hexagonal HfPZr(101̄0) surface (space group P6₃mc); r2SCAN; electron work function 4.18 eV
4H-barium manganite; HSE06; site magnetic moment (max.) 2.57 μB; magnetization 0.00 T; energy advantage of parallel spin alignment over the best alternative arrangement -63 meV per magnetic atom; vs experiment: BaMnO3 (P63cm): ordered moment = 1.31 μB (for Mn, at 1.7 K, by neutron diffraction, on a powder)
TiTaMoB6 (space group P-6m2); r2SCAN; atomic volume 8.8 Å³/atom
triclinic Na₃O₁₂Te₂V₂ (space group P1); HSE06; computed E_gap 1.95 eV
Zr5Os4Cu (space group P4/nmm); r2SCAN; ΔH_f -0.53 eV/atom
orthorhombic CaPb₃Sr₅ (space group Imm2); r2SCAN; magnetization M 0.00 Bohr magnetons per atom
cubic lithium tetrachlorozincate (space group Fd3̄m); PBE; G-modulus 15.2 GPa; elastic modulus (E) 39 GPa
rhombohedral Ag₃O₁₃Sb₄ (space group R3m); r2SCAN (remark: the magnetic order is undecided); site magnetic moment (max.) 1.12 μB; magnetization 0.00 T; energy advantage of parallel spin alignment over the best alternative arrangement -1 meV per magnetic atom